Computed values

- Li$_{3}$B$_{2}$Cl$_{9}$ in C2: r2SCAN+rVV10 volume per atom 21.0 Å³ per atom
- CaY$_{2}$HfO$_{6}$ (calcium yttrium hafnium oxide) in R3: HSE volume per atom 13.9 Å³ per atom
- Ni$_{3}$Pd$_{3}$Te$_{4}$ (nickel palladium telluride) in Cm: r²SCAN volume per atom 18.1 Å³ per atom
- silica in C2/m, spin-restricted: r2SCAN+rVV10 volume per atom 14.1 Å³ per atom; vs measured: SiO2 (P3221): volume = 12.58 Å³/atom (298 K, diffraction)
- LiEuCdIn in F-43m: r²SCAN volume per atom 23.5 Å³ per atom
- LuTlPo$_{2}$ in P6$_{3}$/mmc: r2SCAN+rVV10 volume per atom 35.3 Å³ per atom
- Na$_{2}$Mn$_{5}$Ge$_{2}$O$_{10}$ in C2: r2SCAN+U volume per atom 13.8 Å³ per atom
- SrRe2O8 in I4/m: GGA-PBE volume per atom 22.6 Å³ per atom
- Cs$_{3}$SbF$_{6}$ in I4: r2SCAN+rVV10 volume per atom 22.9 Å³ per atom
- Li$_{2}$PtBr$_{5}$ (lithium platinum bromide) in P$\bar{1}$: r2SCAN+rVV10 volume per atom 24.5 Å³ per atom
- Li$_{7}$ONTe in Ima2: r²SCAN volume per atom 12.4 Å³ per atom
- CaCuPt$_{2}$O$_{6}$ (calcium copper platinum oxide) in Cmmm: r²SCAN volume per atom 11.6 Å³ per atom